Computed values

When Mg$_{3}$Hf$_{4}$Zr$_{2}$N$_{3}$ in P-1 is calculated with HSE06, the density of states within about 0.4 eV of the Fermi energy is 0.398 states/eV per atom.
When delta-AuSn is calculated with LDA, the density of states within about 0.4 eV of the Fermi energy is 0.325 states/eV per atom.
When Hf3TiZn4 in Im-3m is calculated with r²SCAN, the density of states within about 0.4 eV of the Fermi energy is 0.465 states/eV per atom and the highest zone-center phonon frequency of the computed cell is 253.0 1/cm.
We ran PBEsol on Sr$_{2}$Cu$_{3}$O$_{5}$ in Cmmm and found that its density of states within about 0.4 eV of the Fermi energy is 0.271 states/eV per atom.
We ran r²SCAN on CoNi$_{3}$Ga$_{4}$Ge$_{4}$ in I-42m (uniaxial ε_[110] = -3.6%, ε$_{⊥}$ = 0) and found that its density of states within about 0.4 eV of the Fermi energy is 0.437 states/eV per atom, its strain energy is 12.82 meV/atom and its axial stress under uniaxial loading (tensile positive) is -8.047 GPa.
When AlB2-type ZrB2 in P6/mmm is calculated with PBEsol, the density of states within about 0.4 eV of the Fermi energy is 0.110 states/eV per atom, the Voigt–Reuss–Hill shear modulus is 243.0 GPa, the Young's modulus (Voigt–Reuss–Hill average) is 551.1 GPa, the c$_{11}$ is 586.9 GPa, the c$_{12}$ is 57.03 GPa and the c$_{13}$ is 129.2 GPa. Experimentally, it has a shear modulus of 220 GPa (ceramic), a Young's modulus of 503 GPa (hexagonal), a C11 of 567.8 GPa (single crystal, 300 K), a C12 of 57 GPa (hexagonal) and a C13 of 120.5 GPa (single crystal, 300 K).
We ran PBEsol on Cu$_{3}$Se$_{2}$ in R32 and found that its density of states within about 0.4 eV of the Fermi energy is 0.643 states/eV per atom and its highest zone-center phonon frequency of the computed cell is 216.7 1/cm.
We ran r²SCAN+SOC on In$_{4}$PAsSb$_{2}$ in Cm and found that its density of states within about 0.4 eV of the Fermi energy is 0.042 states/eV per atom.
We ran WC on MnGa$_{4}$ in Im-3m (external pressure of 8 GPa) and found that its density of states within about 0.4 eV of the Fermi energy is 0.415 states/eV per atom and its largest single-site spin moment (m$_{max}$) is 0.881 μB. Measurements on MnGa4 (cubic PtHg4 type, Im-3m) at ambient pressure find an ordered moment of 0.8 μB (for Mn, 1.5 K, neutron powder diffraction).
When Sr$_{2}$Co$_{6}$AlGa$_{3}$ in P-6m2 is calculated with r²SCAN, the density of states within about 0.4 eV of the Fermi energy is 0.549 states/eV per atom, the electron spin polarization in an energy window around E$_{F}$ is -43.57 %, the highest zone-center phonon frequency of the computed cell is 356.8 1/cm, the largest single-site spin moment (m$_{max}$) is 1.467 μB and the enthalpy of mixing ΔH$_{mix}$ from the P6/mmm end members SrCo$_{3}$Ga$_{2}$ and SrCo$_{3}$Al$_{2}$ is 1.292 meV/atom.
We ran PBEsol on CsRbH$_{2}$Po$_{2}$ in Amm2 and found that its density of states within about 0.4 eV of the Fermi energy is 0.438 states/eV per atom and its enthalpy of mixing ΔH$_{mix}$ from the Amm2 end members RbHPo and CsHPo is 3.972 meV/atom.
When Pt$_{6}$SiGe$_{3}$ in C2/m is calculated with r²SCAN, the density of states within about 0.4 eV of the Fermi energy is 0.340 states/eV per atom, the highest zone-center phonon frequency of the computed cell is 266.0 1/cm and the enthalpy of mixing ΔH$_{mix}$ from the Cmcm end members Pt$_{3}$Ge$_{2}$ and Pt$_{3}$Si$_{2}$ is 8.387 meV/atom.
We ran rev-vdW-DF2 on Nb$_{4}$Pt in Fmmm and found that its density of states within about 0.4 eV of the Fermi energy is 1.012 states/eV per atom.
We ran HSE06 on Ni3PdIn4 in Im-3m and found that its density of states within about 0.4 eV of the Fermi energy is 0.342 states/eV per atom.
When TaNb$_{2}$Ru$_{3}$Ni$_{3}$Cu$_{3}$ in P-1 is calculated with r²SCAN, the density of states within about 0.4 eV of the Fermi energy is 0.367 states/eV per atom, the highest zone-center phonon frequency of the computed cell is 259.9 1/cm and the enthalpy of mixing ΔH$_{mix}$ from the Pmmm end members NbRuNiCu and TaRuNiCu is 0.086 meV/atom.
We ran OFR2 on AuAl in P4/nmm and found that its density of states within about 0.4 eV of the Fermi energy is 0.276 states/eV per atom.
We ran TM on Ru in Cmcm and found that its density of states within about 0.4 eV of the Fermi energy is 0.822 states/eV per atom.
We ran rVV10 on Hf$_{6}$TeSe$_{3}$ in Amm2 and found that its density of states within about 0.4 eV of the Fermi energy is 0.462 states/eV per atom, its Voigt–Reuss–Hill shear modulus is 37.36 GPa, its Young's modulus (Voigt–Reuss–Hill average) is 91.59 GPa, its highest zone-center phonon frequency of the computed cell is 196.1 1/cm, its enthalpy of mixing ΔH$_{mix}$ from the I4/mmm end members Hf$_{3}$Te$_{2}$ and Hf$_{3}$Se$_{2}$ is 6.014 meV/atom and its Poisson's ratio (Hill) is 0.226.
We ran r²SCAN+rVV10 on Mg3WN3 in Cmcm and found that its density of states within about 0.4 eV of the Fermi energy is 0.073 states/eV per atom.
We ran AM05 on Zr$_{6}$AlGa$_{2}$N$_{3}$ in C2/m and found that its density of states within about 0.4 eV of the Fermi energy is 0.376 states/eV per atom.
We ran HSE06 on IrSiGe in Pmn2$_{1}$ and found that its density of states within about 0.4 eV of the Fermi energy is 0.268 states/eV per atom, its highest zone-center phonon frequency of the computed cell is 448.9 1/cm and its enthalpy of mixing ΔH$_{mix}$ from the Pnnm end members IrGe$_{2}$ and IrSi$_{2}$ is -9.702 meV/atom.
When PdNi$_{2}$AuSn$_{2}$ in Cmmm is calculated with BEEF-vdW, the density of states within about 0.4 eV of the Fermi energy is 0.591 states/eV per atom.
We ran HSE06 on Sr$_{8}$RuIr$_{3}$ in Pm-3m (uniaxial [111] strain of +2%) and found that its density of states within about 0.4 eV of the Fermi energy is 0.602 states/eV per atom, its strain energy is 0.496 meV/atom and its axial stress under uniaxial loading (tensile positive) is 0.294 GPa.
We ran LDA on CrMoPt4 in P4/mmm and found that its density of states within about 0.4 eV of the Fermi energy is 0.885 states/eV per atom.
We ran TM on FeIr$_{3}$ in P4/mmm (biaxially strained by +3.6% in the (110) plane, cell otherwise fixed) and found that its density of states within about 0.4 eV of the Fermi energy is 1.094 states/eV per atom, its largest single-site spin moment (m$_{max}$) is 2.927 μB, its strain energy is 76.04 meV/atom and its ⟨σ$_{∥}$⟩ (tension positive) is 22.81 GPa.
We ran BEEF-vdW on NbPd2Pt in I4/mmm and found that its density of states within about 0.4 eV of the Fermi energy is 0.555 states/eV per atom and its enthalpy of mixing ΔH$_{mix}$ from the I4/mmm end members NbPd$_{3}$ and NbPt$_{3}$ is -13.37 meV/atom.
When CaMgGe$_{3}$ in Pmn2$_{1}$ is calculated with PBEsol, the density of states within about 0.4 eV of the Fermi energy is 0.276 states/eV per atom and the highest zone-center phonon frequency of the computed cell is 311.9 1/cm.
When Ca$_{8}$SnGeP$_{2}$ in I4/mmm is calculated with r²SCAN+SOC, the density of states within about 0.4 eV of the Fermi energy is 0.361 states/eV per atom.
We ran rVV10 on the zirconium niobium rhenium sulfide ZrNb2ReS8 in No. 156 ((0001) plane strained biaxially by -0.8%) (remark: doubtful: the cells may be in different spin or electronic states, so their differences needn't come from the stated change) and found that its density of states within about 0.4 eV of the Fermi energy is 0.592 states/eV per atom, its electron spin polarization in an energy window around E$_{F}$ is -3.21 % and its largest single-site spin moment (m$_{max}$) is 0.305 μB.
We ran LDA (VWN) on Pt3Te4Se2 in R3 and found that its density of states within about 0.4 eV of the Fermi energy is 0.369 states/eV per atom.
When Ti$_{2}$NbNi in Cmmm is calculated with LDA, the density of states within about 0.4 eV of the Fermi energy is 1.187 states/eV per atom.
We ran optB88-vdW+U on MgRuO$_{4}$ in Pnc2 and found that its density of states within about 0.4 eV of the Fermi energy is 0.651 states/eV per atom.